DFT results

ordered In$_{0.25}$Ga$_{0.75}$As$_{0.25}$Sb$_{0.75}$ (space group No. 6) | r2SCAN meta-GGA | ρ: 5.499 g/cm3 | mean nearest-neighbour distance: 2.592 Å | a: 7.512 Å | lattice constant b: 4.328 Å | c lattice constant: 7.525 Å | β (conventional cell): 109.4 degrees
ordered Sn$_{0.25}$Ge$_{0.75}$O (space group No. 6) | r2SCAN+rVV10 | ρ: 5.159 g/cm3 | mean nearest-neighbour distance: 1.934 Å | a: 4.593 Å | lattice constant b: 3.081 Å | c lattice constant: 9.112 Å | β (conventional cell): 90.76 degrees
Mg$_{3}$NBi (space group No. 221) | r2SCAN meta-GGA | hole conductivity effective mass (directional harmonic mean): 0.161 m₀ | VRH shear modulus G: 62.90 GPa | E$_{Hill}$: 150.3 GPa | c$_{11}$: 147.2 GPa | c$_{12}$: 49.66 GPa
ordered In$_{0.5}$Ga$_{0.5}$Sb (space group No. 25) | DFT (PBEsol) | D(E) averaged from about 0.2 eV below to about 0.2 eV above E$_{F}$: 0.386 states/eV per atom
Ga$_{2}$Ge$_{2}$O$_{7}$ (space group No. 12) | DFT (PBEsol) (remark: without LO-TO splitting) | ω$_{max}$(Γ): 1044 cm⁻¹
FeCoNi$_{2}$ (space group No. 123), under biaxial strain of +2% in the (001) plane, other dimensions fixed | HISS (remark: doubtful: it relaxed to a cell whose proportions differ from the given one's by over 8%) | D(E) averaged from about 0.2 eV below to about 0.2 eV above E$_{F}$: 0.387 states/eV per atom | spin polarisation near the Fermi level: -53.53 % | highest spin moment of any atom: 3.460 Bohr magnetons | strain energy: 8.520 meV per atom | average in-plane stress (σ$_{xx}$ + σ$_{yy}$)/2 (tensile > 0): 5.278 GPa
RbMgSbI6 (space group P312), at 4 GPa | PET-OMAD-S (machine-learned potential) | V/N: 36.0 Å³/atom
SrCuAsF (space group No. 129), +3.38% shear deformation between [100] and [001] | DFT (PBEsol) | min. optical phonon freq. at Γ (imag. as negative): 58.25 cm⁻¹
CsAgC$_{2}$ (space group No. 123) | rev-vdW-DF2 (remark: without LO-TO splitting) | ω$_{max}$(Γ): 1962 cm⁻¹ [measured: CsAgC2 (P42/mmc): highest zone-centre phonon = 1965 cm⁻¹ (powder, Raman)]
InGa$_{5}$As$_{6}$ (space group No. 156) | r2SCAN meta-GGA | formation energy per atom: -0.42 eV atom⁻¹
silver niobate (space group No. 99) | DFT (PBEsol) | onset energy of strong light absorption (abs. coeff. 10/μm): 2.599 eV | reflectivity R(λ = 589 nm): 25.28 % | n(589 nm): 3.013 | extinction coefficient at 589 nm: 0.159 | n(193 nm): 1.512 | extinction coefficient at 193 nm: 1.309
YLuPAsO$_{8}$ (space group No. 119), same cell size and shape as YLuVAsO$_{8}$ | r2SCAN meta-GGA | min. optical phonon freq. at Γ (imag. as negative): 121.1 cm⁻¹ | one-third of the trace of the high-frequency dielectric tensor: 3.240 | orientationally averaged refractive index in the long-wavelength limit: 1.800 | birefringence n$_{∥}$ − n$_{⊥}$ relative to the optic axis: 0.113
Sr2N2Cl (space group C2/c), -2% biaxial strain in the (001) plane | MACE-MPA-0 (machine-learned potential) | min. optical phonon freq. at Γ (imag. as negative): 81.21 cm⁻¹
HgZn4Te5 (space group R3m) | Stillinger-Weber (force field) | incompressibility: 50 GPa
K4IBrCl2F4 (space group Amm2) | r2SCAN meta-GGA | min. optical phonon freq. at Γ (imag. as negative): 37.24 cm⁻¹ | one-third of the trace of the high-frequency dielectric tensor: 2.551 | orientationally averaged refractive index in the long-wavelength limit: 1.597
Pt$_{5}$Zn$_{3}$ (space group No. 166) | r2SCAN meta-GGA | D(E) averaged from about 0.2 eV below to about 0.2 eV above E$_{F}$: 0.416 states/eV per atom